crystal	space group	system	functional	remark	result	experiment
In1 Ir1 O4	P21/c	-	HISS	-	volume 11.4 Å³/atom	-
LaZr2NbO8	I-4	-	DFT-r2SCAN	-	volume 12.5 Å³/atom	-
ScTiN	P3m1	on the lattice of ScZrN	DFT-PBEsol	-	calculated band gap 0.00 eV	-
Al1 Cs2 F6 Na1	Fm-3m	-	DFT-r2SCAN	-	density 4.491 g/cm³; mean distance to the nearest neighbour 2.143 Å; lattice constant a 8.598 Å; mean distance from the Al site to its 6 nearest neighbours 1.837 Å	a = 8.628 Å (cubic elpasolite, high-pressure form)
In2 Ru1	Fddd	at a pressure of 3 GPa	DFT-PBEsol	without LO-TO splitting	highest zone-center phonon frequency 234 cm-1	-
K4 Pt2 S3 Se1	C2	-	DFT-r2SCAN	-	formation energy -1.12 eV/atom	-
MgSiO3 ilmenite	-	shear strain of +2.25% between the [11-20] and [0001] directions	TASK	-	calculated smallest direct gap 8.970 eV	unstrained MgSiO3 (enstatite, Pbca): band gap = 8.8 eV (300 K, normal-incidence specular reflectance)
NbMo	Imma	-	r2SCAN+rVV10	-	calculated band gap 0.00 eV	-
Ba1 Bi1 Hg1 Na1	F-43m	-	MN15-L	-	mean electron effective mass 0.18 m_e	-
Co1 Ga1 Mg1	I4mm	at the lattice parameters of MgRuGa	HISS	-	calculated band gap 0.00 eV	-
Ca2Au3Ga	Pmm2	-	DFT-HSE06	-	bulk modulus 59 GPa	-
Rb2SnCl4Br2	I4/mmm	-	DFT-HSE06	-	calculated band gap 3.18 eV	-
Au2 In1	Cmc21	-	PET-OMat-S (machine-learned potential)	doubtful: it relaxed to a cell whose proportions differ from the given one's by over 8%	formation energy -0.17 eV/atom	-
Al3 Ga1 S3 Se3	R3	-	DFT-PBEsol	-	mean electron effective mass 0.13 m_e	-
Ba1 In2	P6/mmm	-	DFT-r2SCAN	-	lowest optical phonon at the zone centre (negative if imaginary) 30.48 cm⁻¹	-
Janus SnSSe	-	uniaxial [11-20] strain of +3%	DFT (LDA)	-	volume 23.2 Å³/atom	-
Ag1 Cs2 F5	P4/mmm	-	PET-MAD-S 1.6 (machine-learned potential)	-	bulk modulus 19 GPa	-
Mo1 Se2 Ta1 Te2	P3m1	ε_biax = -0.8% in the (0001) plane	DFT-r2SCAN	-	density of states within about 0.2 eV of the Fermi level 0.466 states/eV per atom	-
Pd2In3	P-3m1	+1.2% uniaxial strain along [0001]	TM	doubtful	energy relative to the unstrained cell 1.031 meV/atom	-
In1 N4 Sc2 Y1	Pmmm	ε_biax = +2.25% in the (010) plane, all other strains zero	DFT-PBEsol	-	calculated band gap 0.64 eV	-
Cd1 F1 O2 Sb1	P21/m	-	HSE06+D3(BJ)	doubtful: the cell is unstable against strain in DFT	shear modulus (Hill average) 15.38 GPa; Young's modulus (Hill average) 42.59 GPa; Poisson's ratio (Hill average) 0.384	-
Ga4 La1 Mg2 Ni4 Y1	C2/m	-	r2SCAN+rVV10	-	volume 17.1 Å³/atom	-
Co1 Fe2	I4/mmm	at a pressure of 4 GPa	DFT-r2SCAN	-	calculated band gap 0.00 eV	-
Al4 As7 In3	R3m	-	PET-OMat-S (machine-learned potential)	without LO-TO splitting	highest zone-center phonon frequency 358 cm-1	-
Co1 Li2 O2 S2 Sr2	I4/mmm	ε = +1.5% along [001], all other strain components zero	DFT-PBEsol	-	mean distance to the nearest neighbour 2.287 Å; shortest distance from O to its first shell of neighbours 1.906 Å; longest distance from O to its first shell of neighbours 1.906 Å	-
CaC2-III	C2/m	-	DFT-HSE06	-	volume 16.2 Å³/atom	CaC2 (P-1): volume = 16.32 Å³/atom (diffraction)
Al1 B2 Ga1 In1 N5	Cm	ε_biax = -2.4% in the (001) plane	GW (G₀W₀@r2SCAN)	-	calculated band gap 3.26 eV	-
Cs2ZrCl6	P-3m1	+0.5% uniaxial strain along [1-100]	MS1	-	energy relative to the unstrained cell 0.009 meV/atom; uniaxial stress, positive in tension 0.101 GPa	-
Ag1 Au1 Ir2 Sn8	I4/mmm	-	DFT-r2SCAN	-	density 9.757 g/cm³; mean distance to the nearest neighbour 2.798 Å; lattice constant a 6.499 Å; lattice constant c 13.21 Å; mean distance from Au to its 8 nearest neighbours 2.877 Å; mean distance from Ag to its 8 nearest neighbours 2.880 Å	-
MnIn	P6/mmm	-1% uniaxial strain along [11-20]	MS1	-	density of states within about 0.2 eV of the Fermi level 0.556 states/eV per atom; spin polarisation near the Fermi level -51.18 %; largest spin moment on one atom 3.733 μB	-
P1 Rb1 Sn1	R3m	-	PET-MAD-S 1.6 (machine-learned potential)	-	formation energy -0.44 eV/atom	-
LaGe5	Immm	+2.25% biaxial strain in the (100) plane	DFT-PBEsol	without LO-TO splitting	highest zone-center phonon frequency 204 cm-1	-